First-principles data

[r²SCAN] YCuHfS₄ (Imma): volume = 21.5 Å³/atom
[GGA-PBEsol] PbSi₅C₆ (Pmm2): volume = 11.4 Å³/atom
[r²SCAN] Ga₂AlP₂N (Cm): volume = 16.8 Å³/atom
[rVV10] ReMo2Se2Te4 (P-6m2): volume = 25.7 Å³/atom
[r²SCAN] BeCuGaSe₃ (Cm): volume = 20.2 Å³/atom
[LDA] Cu₂CdSiS₂Te₂ (Fmm2): volume = 22.3 Å³/atom
[r2SCAN+rVV10] Mg₆Ti₂NbPb₃ (C2/m): volume = 20.3 Å³/atom
[GGA-PBEsol] InB5Sb6 (P3m1): volume = 20.3 Å³/atom
[r²SCAN] Ta2Pb2CGe3 (Pmm2): volume = 24.8 Å³/atom
[GGA-PBEsol] AgAuI₂ (C2/m): volume = 31.7 Å³/atom
[HSE] Rb₂Ge₂SbBi (Cm): volume = 35.2 Å³/atom
[LDA] Cu2Si (Immm): volume = 11.6 Å³/atom
[rSCAN] NaLiSe (F4̄3m): volume = 22.5 Å³/atom
[GGA-PBEsol] FePt4 (I4/m): volume = 14.5 Å³/atom
[PBEsol+D3(BJ)] Rb3BrI2 (P-3m1): volume = 42.6 Å³/atom
[AM05] BaSiO3 (R-3m): volume = 11.8 Å³/atom
[GGA-PBEsol] Sc₂PdZn (P4/mmm): volume = 17.7 Å³/atom
[BEEF-vdW] La2CCl (R-3m): volume = 24.0 Å³/atom; vs experiment: volume = 23.54 Å³/atom (diffraction)
[GGA-PBEsol] MgSnSe₂ (P3m1): volume = 27.3 Å³/atom
[optB88-vdW] MgMo₂Si₂ (P4/mbm): volume = 14.9 Å³/atom
[r²SCAN] NaAlAsH (P63mc): volume = 18.6 Å³/atom
[GGA-PBEsol] MgBi2F8 (C2/m): volume = 14.2 Å³/atom
[PET-OMat-S (machine-learned potential)] Pt₄AgTiCu₄ (Pmmm): volume = 14.3 Å³/atom
[r2SCAN+SOC] Cs₂AgF₃ (Immm): volume = 22.3 Å³/atom